Calculated properties

Pd₂Pt₃ (space group R-3m), (10-11) surface plane, film thickness 9.5 Å
functional: MACE-MPA-0 (machine-learned potential)
surface energy: 1.86 J/m²

titanium monosilicide (space group Cmmm), (010) surface plane, film thickness 12.3 Å
functional: DFT-LDA
density of states within about 0.2 eV of the Fermi level: 0.711 states/eV per atom

MgSiO3 (space group C2/m), (100) surface, 5.2 Å film
functional: GGA-PBEsol
mean distance to the nearest neighbour: 1.769 Å
distance between the film's outermost nuclei: 3.926 Å
shortest distance between two atoms: 1.634 Å

IrO₄Ru (space group P-42₁m), (100) surface plane, film thickness 4.5 Å
functional: DFT-LDA
surface energy: 2.48 J/m²

CdLi₂Pd (space group Fm-3m)
functional: optB88-vdW
density of states within about 0.4 eV of the Fermi level: 0.314 states/eV per atom

monoclinic gallium(III) sulfide (space group Cc), (010) surface plane, film thickness 6.6 Å
functional: HSE06@PBE
electron affinity: 3.84 eV

CrSi₄W (space group C2/m), (010) surface plane, film thickness 9.4 Å
functional: r2SCAN meta-GGA
remark: doubtful
surface energy: 2.88 J/m²

Ge₂HfSc₂Sr (space group I4mm)
functional: GGA-PBE
lattice constant a: 4.226 Å
lattice constant c: 16.07 Å
density: 5.800 g/cm³
mean distance to the nearest neighbour: 2.926 Å
shortest distance between two atoms: 2.868 Å

Cu₂Ru₄Ta₃Ti₃ (space group P-3m1)
functional: GGA-PBEsol
remark: doubtful: it includes the strain energy of another functional's geometry
energy of formation: -0.36 eV per atom

IrO₄W (space group Cmmm), (010) surface plane, film thickness 10.0 Å
functional: GGA-PBEsol
surface energy: 1.10 J/m²

zircon-type scandium phosphate (space group I4₁/amd)
functional: DFT-LDA
volume: 10.1 Å³ per atom
experiment: volume 10.50 Å³/atom (diffraction)

orthorhombic platinum silicide, (001) surface plane, film thickness 9.0 Å
functional: GGA-PBE
surface energy: 1.44 J/m²

AuBe5-type Cu₅Zr
functional: GGA-PBEsol
lattice constant a: 6.796 Å
experiment: a = 6.87 Å

WC-type niobium nitride, (11-20) surface plane, film thickness 7.3 Å
functional: SevenNet-0 (machine-learned potential)
surface energy: 2.15 J/m²

MnCoPd2 (space group Pmmm), (110) surface, 4.4 Å film
functional: revPBE
net moment: 1.69 μB per atom

ZrWC2 (space group P-6m2)
functional: LDA (VWN)
density of states within about 0.4 eV of the Fermi level: 0.580 states/eV per atom

KO4I (space group I41/a), (001) surface, 9.7 Å film
functional: GGA-PBE
surface energy: 0.13 J/m²

Al₂GaIn₅P₈ (space group Fmm2)
functional: revPBE+D3(BJ)
remark: doubtful: it includes the strain energy of another functional's geometry
energy of formation: -0.25 eV per atom

Ge₂Si₃Sn (space group P3m1), B at the Si position (next to 3 Si and 1 Sn), substituted fraction x = 1/12
functional: GGA-PBEsol
remark: doubtful
substitution energy: 0.65 eV

AlBN₂, slab model of the (11-20) surface, ~9 Å slab cut parallel to the {110} planes of the cubic parent structure
functional: GGA-PBEsol
ionization potential: 5.11 eV

In2Ga4AsSb5 (space group Pm), Si substituting for In (next to 4 Sb), 1 in 4
functional: DFT-LDA
remark: doubtful
density of states within about 0.4 eV of the Fermi level: 0.134 states/eV per atom

GeSeSn₂Te₂ (space group P3m1)
functional: GGA-PBE
hole mass (harmonic mean over directions): 0.148 m_e

Hf₃N₅Ti₂ (space group R-3m), neutral Hf vacancy defect (site 2 of 2), supercell size: 40 atoms, reference: pure elements
functional: GGA-PBEsol
remark: doubtful: it includes the strain energy of another functional's geometry
defect formation energy: 3.67 eV

InGaSSe (space group R3m)
functional: r2SCAN meta-GGA
hole mass (harmonic mean over directions): 0.329 m_e